DFT results

With PBEsol, we obtain for Al₇InN₈ in Cm a mean distance from the In site to its 4 nearest neighbours of 2.102 Å.

Measurements on La3Sn (Pm-3m) find a volume of 33.65 Å³/atom (diffraction). Calculations on La3Sn in Pm-3m with r²SCAN yield a volume of 32.1 Å³ per atom.

Calculations on TiW in R-3m with PBE yield a volume of 16.6 Å³ per atom.

With rigid-ion Morse (force field), we obtain for tausonite (O₃SrTi) (uniaxial strain ∥ [001]: +2%) an energy relative to the unstrained cell of 2.418 meV/atom and a uniaxial stress, positive in tension of 3.142 GPa.

With HSE06@PBE, we obtain for Al₅As₆Ga₂InSb₂ in Pm a calculated band gap of 1.29 eV.

Calculations on Cl₂Co in I-42d with MACE-MPA-0 (machine-learned potential) (remark: not the ground state) yield a shear modulus (Hill average) of 4.37 GPa, a Young's modulus (Hill average) of 10.83 GPa, an elastic constant C11 of 11.73 GPa, an elastic constant C12 of 0.72 GPa, an elastic constant C13 of 6.71 GPa and an elastic constant C33 of 16.27 GPa.

With rev-vdW-DF2, we obtain for NNb in Fm-3m (remark: without LO-TO splitting) a highest zone-center phonon frequency of 402 cm⁻¹.

Calculations on Hg₂Ti₃Zr₃ in R32 (+1% (10-10) biaxial strain) with rSCAN yield a density of states within about 0.2 eV of the Fermi level of 0.692 states/eV per atom.

Calculations on BiFeTe₂Zr₂ in P-4m2 with PBEsol yield a lattice constant a of 3.938 Å, a lattice constant c of 8.576 Å, a density of 8.769 g/cm³, a mean distance to the nearest neighbour of 2.898 Å, a shortest distance from Te to its first shell of neighbours of 2.955 Å and a longest distance from Te to its first shell of neighbours of 3.123 Å.

With SevenNet-l3i5 (machine-learned potential), we obtain for HfSi₂W₂Zr in P-62m a formation energy of -0.63 eV per atom.

With PBE+D3(BJ), we obtain for AuF₂H₂Lu in R3m a volume of 14.6 Å³ per atom.

With MACE-MPA-0 (machine-learned potential), we obtain for Mn₂Si₂Sm in I4/mmm (-2% (001) biaxial strain) a volume of 15.9 Å³ per atom.